Simulation summary

compound, symmetry, functional, remark, volume per atom [Å³/atom], observed
triclinic Tl4Nb2S11, "P-1, #2", r2SCANh, -, 27, volume 25.44 Å³/atom (diffraction)
Ruddlesden-Popper Sr2TiO4, I4/mmm, revPBE, -, 14, volume 13.58 Å³/atom (diffraction)
layered LiVO2, R-3m, RPBE, -, 9, -
tetragonal Sr2CuO2Br2, "I4/mmm, #139", revPBE, it relaxed far from the starting structure, 27, volume 19.50 Å³/atom (diffraction)
cubic Li, "Im-3m, #229", rev-vdW-DF2, -, 20, "volume 21.05 Å³/atom (20 K, diffraction)"
monoclinic Zn2MoO4(SeO3), "P2_1, #4", revPBE+D3, D3 may have made this false, 14, "volume 13.87 Å³/atom (293 K, diffraction)"
hydroxyl topaz (Al2SiO4(OH)2), "Pnma, #62", MS2, -, 8, -
orthorhombic CsPbI2Br, "Pnma, #62", AM05, -, 46, "CsPbI2Br (P21/m): volume 48.16 Å³/atom (295 K, diffraction)"
B2 MgAg, "Pm-3m, #221", vdW-DF-cx, -, 18, volume 16.85 Å³/atom (diffraction)
phenakite-type Li2MoO4, -, r2SCAN+D3, -, 13, "volume 13.49 Å³/atom (150 K, diffraction)"
rock-salt CsF, "Fm-3m, #225", "PET-MAD (a learned potential that was trained on r2SCAN), at its own relaxed structure and not DFT's", -, 27, volume 27.11 Å³/atom (diffraction)
orthorhombic LaNiC2, "Amm2, #38", vdW-DF2, -, 15, -
cubic GaV4Se8, -, optB86b-vdW, -, 20, volume 20.02 Å³/atom (diffraction)
wolframite-type MgWO4, "P2/c, #13", PBEsol, -, 11, volume 11.00 Å³/atom (diffraction)
MgCu2-type LuAl2, -, revPBE, -, 20, -
orthorhombic Sr2Si5N8, "Pmn2_1, #31", AM05, -, 12, -